cubic Ni$_{3}$Si (Pm-3m) was studied in HSE, where its calculated band gap equals 0.00 eV. In the lab, it shows a band gap of 0 eV (metallic, no gap).

Within HSEsol, tetragonal MgKAsO$_{4}$ (I-4) is found to have a calculated smallest direct gap of 5.856 eV and a hole mass (harmonic mean over directions) of 5.460 m_e.

Within GGA-PBEsol, orthorhombic AlFeMn$_{2}$V$_{2}$ (Cmcm) (fixed Nb$_{2}$Mn$_{2}$FeAl cell) (remark: doubtful) is found to have a mean distance to the nearest neighbour of 2.479 Å and a mean distance from the V site to its 16 nearest neighbours of 2.861 Å.

tetragonal CuPtCo$_{5}$ (I4mm) (shear strain of +1.5% between the [110] and [001] directions) was studied in CHGNet 0.3.0 (machine-learned potential), where its energy relative to the unstrained cell equals 0.761 meV/atom and its shear stress equals 1.363 GPa.

Within r2SCAN+rVV10, tetragonal Nb$_{2}$FeO$_{6}$ (P4$_{2}$/mnm) is found to have a net moment of 0.44 μB/atom.

Ni3Au3Ga2 (Pmmm) was studied in r2SCAN+rVV10, where its energy of formation equals -0.15 eV/atom.

hexagonal ZnHgS$_{2}$ (P6$_{3}$mc) (fixed HgZnSe$_{2}$ cell) was studied in Stillinger-Weber (force field) (remark: without LO-TO splitting), where its top optical phonon equals 386 cm-1.

Within AM05+SOC, monoclinic NiAgO$_{2}$ (C2/c) is found to have a net moment of 0.20 μB/atom.

tetragonal Ag$_{2}$HgMg$_{3}$ (P4/mmm) was studied in LDA, where its density of states within about 0.2 eV of the Fermi level equals 0.299 states/eV per atom.

Within r²SCAN, trigonal CdIn$_{6}$Sr$_{2}$ (P-3m1) is found to have a density of 6.441 g/cm³, a mean distance to the nearest neighbour of 3.111 Å, a lattice constant a of 6.598 Å, a lattice constant c of 6.678 Å and a mean distance from the Cd site to its 6 nearest neighbours of 2.986 Å.

tetragonal Al$_{3}$CuP$_{2}$Se$_{2}$ (P-4m2) was studied in ωB97X, where its volume equals 21.3 Å³/atom.

tetragonal Ru$_{4}$Nb$_{4}$CN$_{3}$ (I4mm) was studied in HSEsol, where its calculated band gap equals 0.00 eV.

Within r²SCAN, tetragonal U$_{3}$Si ((100) plane strained biaxially by +0.8%) is found to have a lattice constant c of 8.603 Å, a density of 16.10 g/cm³, a mean distance to the nearest neighbour of 2.867 Å, a shortest distance from U to its first shell of neighbours of 2.835 Å, a longest distance from U to its first shell of neighbours of 3.202 Å and a strain normal to the (100) plane of -0.451 %. Measurements on unstrained U3Si (body-centered tetragonal, I4/mcm) find a = 6.017, c = 8.679 Å (X-ray diffraction). Measurements on unstrained U3Si (ε, body-centred tetragonal, I4/mcm) find a density of 15.58 g/cm³ (theoretical density).

monoclinic Mg$_{2}$SeTe (Cm) (ordered Cm structure) was studied in AK13, where its hole mass (harmonic mean over directions) equals 0.882 m_e.

Within HISS, tetragonal HgPtBa$_{2}$N (P4/mmm) is found to have a density of states within about 0.2 eV of the Fermi level of 0.555 states/eV per atom.

Within GGA-PBEsol, Ag3CuBr8 (R-3m) (at 2 GPa) is found to have a density of states within about 0.4 eV of the Fermi level of 0.797 states/eV per atom.

monoclinic BaSiS$_{3}$ (C2/m) was studied in GGA-PBEsol (remark: without LO-TO splitting), where its top optical phonon equals 580 cm-1.

tetragonal WGe$_{2}$ (I4/mmm) ((110) plane strained biaxially by -2.4%) was studied in r²SCAN, where its volume equals 14.5 Å³/atom.

triclinic C$_{5}$H$_{9}$F$_{4}$Hg$_{2}$NO$_{2}$ (P1) was studied in r2SCAN+D3(BJ), where its mean electron mass equals 1.39 m_e.

Within TPSS, Cs2InCl5 (P4/mmm) is found to have a calculated band gap of 3.33 eV.

Within mBEEF, cubic Cu$_{4}$IrTi (F-43m) is found to have a volume of 12.2 Å³/atom.

Within PET-OMAD-S (machine-learned potential), monoclinic Hg$_{4}$Pd$_{2}$Y$_{3}$ (C2/m) is found to have a bulk modulus of 81 GPa.

Within r²SCAN, orthorhombic AgCNS (Pnnm) ((001) plane strained biaxially by +2%) is found to have a volume of 20.3 Å³/atom. As measured, unstrained AgCNS (Pnnm) has a volume of 20.16 Å³/atom (diffraction).

Within WC, Sr2Ca2SiGe (Imma) is found to have a calculated smallest direct gap of 0.456 eV.